r²SCAN+rVV10 predicts that the CuTe3 (1 1 0) surface [Im-3m, No. 229] has a workfunction of 4.67 eV. r²SCAN+rVV10 gives Sr5CaAs4 [Fdd2] a heat of formation of -1.33 eV atom⁻¹. r²SCAN gives LiGaTiGeO6 [Cm, No. 8] a total magnetic moment per atom of 0.00 Bohr magnetons per atom. r²SCAN gives NbVO5 [P4/nmm, No. 129] a calculated energy band gap of 2.17 eV. r²SCAN predicts that Rb4Zn6Ga4SnBi8Sb4 [I-42m, No. 121] has a total magnetic moment per atom of 0.00 Bohr magnetons per atom. r²SCAN gives CuAuWTe4 [P-42c, No. 112] a heat of formation of -0.06 eV atom⁻¹. r²SCAN+U gives AlTi(BO3)2 [R-3, No. 148] (temperature: 300) (remark: without scattering by spins) a largest eigenvalue of κ_lat (r2SCAN+U, phonon BTE, T = 300 K) of 29.67 W/(m·K), an average κ_L at 300 K without isotope scattering (r2SCAN+U, phonon BTE) of 27.76 W/(m·K), a lattice thermal conductivity along the a axis at 300 K from the Boltzmann transport equation with r2SCAN+U of 29.20 W/(m·K), a b-axis κ_L at 300 K from the phonon BTE with r2SCAN+U of 27.57 W/(m·K) and a κ_ph ∥ c (300 K, BTE, r2SCAN with Hubbard U) of 25.70 W/(m·K). r²SCAN gives Ca4TlPb3 [Im-3m, No. 229] a mean atomic volume of 29.8 Å³ per atom. GGA-PBEsol predicts that TaGeAs [P4/nmm, No. 129] has a modulus of rigidity (G) of 101 GPa and an elastic modulus (E) of 251 GPa. r²SCAN gives V2CrMnSi [R3m, No. 160] a mean atomic volume of 12.6 Å³ per atom. Boltzmann equation in r²SCAN predicts that VS [P63/mmc, No. 194] (temperature: 300) (remark: without scattering by spins) has an average κ_L (r2SCAN, 300 K) of 22.9 W/(m·K), a minimum over directions of the lattice thermal conductivity κ_l at 300 K from r2SCAN Boltzmann transport of 21.10 W/(m·K) and an anisotropy factor κ_lat(max)/κ_lat(min) at T = 300 K from the BTE with the r2SCAN meta-GGA of 1.26. HSE predicts that Cu4B4TeSe7 [P1, No. 1] has a mean atomic volume of 17.6 Å³ per atom. r²SCAN predicts that the (01-18) surface of Li2InAl [R-3m] has a surface energy γ of 0.65 J m-2. r²SCAN gives the (10-10) surface of LaMgPt [P-62m] a workfunction of 2.67 eV. HSE predicts that SnTa4O11 [P2/c, No. 13] has a calculated energy band gap of 3.14 eV. a symmetry test for polarity (on r²SCAN+U's structure) predicts that Mg2Zn3Ti5O15 [R-3] has an ideal switching field of 0 MV/cm. r²SCAN+rVV10 predicts that Cs2BeGeTe4 [C2/c, No. 15] has an aa component of the lattice thermal conductivity tensor at 300 K (BTE with r2SCAN force constants) of 0.65 W/(m·K), a κ_lat,b (300 K, BTE, r2SCAN) of 0.63 W/(m·K), a phonon thermal conductivity along the c axis at 300 K from r2SCAN Boltzmann transport calculations of 0.26 W/(m·K), a thermal-conductivity-weighted median phonon mean free path at 300 K from r2SCAN BTE calculations of 17.1 nm, a r2SCAN-BTE orientationally averaged lattice thermal conductivity at 300 K in the isotopically pure limit of 0.52 W/(m·K) and a τ_4ph⁻¹/τ_tot⁻¹ for heat-carrying modes (r2SCAN-BTE, T = 300 K) of 12.1 %. r²SCAN predicts that Sr8Ni7H24 [P-3m1, No. 164] has a chroma √(a*² + b*²) of 10, a lightness L* of 45, a colour coordinate a* of 3, a CIELAB yellow-blue coordinate b* of -10, a smallest principal value of ħω_p of 0.34 eV and an E_p,mid/E_p,max of the three principal plasma energies of 0.53. r²SCAN+rVV10 gives YSc2Au3Sb4 [I-42d, No. 122] (temperature: 300) a phonon thermal conductivity along the c axis at 300 K from r2SCAN Boltzmann transport calculations of 1.01 W/(m·K). r²SCAN gives Lu5CN4 [P4/nmm, No. 129] a calculated density of 11.59 g/cm^3, an energy above the convex hull of competing phases of 66 meV per atom, a cohesive energy of the solid of 6.53 eV atom⁻¹ and a density of states at the Fermi level of 0.27 per eV per atom. r²SCAN gives glaserite-type K3HoV2O8 a mean atomic volume of 16.2 Å³ per atom. In experiments on K3HoV2O8 (P-3m1), the volume is 16.03 Å³/atom (293 K, diffraction). Boltzmann equation in PET-MAD, on a structure that the potential relaxed and DFT didn't predicts that Mg13HgSi7 [R3, No. 146] (temperature: 300) has a directionally averaged lattice contribution to the thermal conductivity at 300 K (MLFF + BTE) of 1.95 W/(m·K), a highest principal lattice thermal conductivity at 300 K from the Peierls–Boltzmann equation with a machine-learned force field of 2.31 W/(m·K), a LTC in the most thermally resistive direction at 300 K from the phonon Boltzmann equation with MLIP force constants of 1.78 W/(m·K), a κ_L,max/κ_L,min at 300 K (MLIP, BTE) of 1.30, an average isotopically pure lattice thermal conductivity at 300 K (BTE, machine-learning potential) of 2.00 W/(m·K) and a phonon ⟨Γ/ω⟩ at 300 K (MLIP, BTE) of 2.10 %. r²SCAN gives BaMg2Cd4 [I4/mmm, No. 139] a bulk modulus B of 42 GPa. r²SCAN+rVV10 predicts that the (11-21) surface of KGaAl2SnP4 [P63mc] (remark: may be polar) has a surface energy γ of 1.05 J m-2. G0W0 from r²SCAN predicts that SrTe3O8 [P42/m, No. 84] (gap: G0W0) has a calculated minimum direct G0W0 band gap without excitonic effects of 4.40 eV. r²SCAN gives NbMo2TcGa3Al17 [P312] (spin-orbit: if heavy) a line resistivity at 8 nm linewidth and 300 K (square cross-section, r2SCAN with any spin-orbit coupling correction) of 43.3 μΩ·cm. HSE predicts that GaP [P63mc, No. 186] has a calculated energy band gap of 2.23 eV. Measurements on GaP (F-43m) find a band gap of 2.26 eV (300 K). an optimally tuned hybrid (PBE-based) predicts that AgGeSbSe3 [Cc, No. 9] has an optimally tuned short-range exact-exchange fraction of 23.7 % and a second central moment of the Wannier function used in the tuning procedure of 4.27 Å². r²SCAN+rVV10 gives BaMn2OTe2 [Imm2] a calculated density of 5.21 g/cm^3, an energy above the convex hull of competing phases of 18 meV per atom and a cohesive energy of the solid of 4.38 eV atom⁻¹. PBE0 gives Cs2BeTiO4 [F-43m, No. 216] a total magnetic moment per atom of 0.00 Bohr magnetons per atom. an optimally tuned hybrid (PBE-based, with a spin-orbit correction) gives LuCuO2 [P63/mmc, No. 194] a calculated E_g^dir − E_g (optimally tuned hybrid) of 0.18 eV. perturbation theory (r²SCAN) gives Zn8Bi3Sb13 [P1, No. 1] (temperature: 600, bands: hse06, carriers: electrons, doping: 19) an electronic relative permittivity ε_el provided to AMSET of 13.9.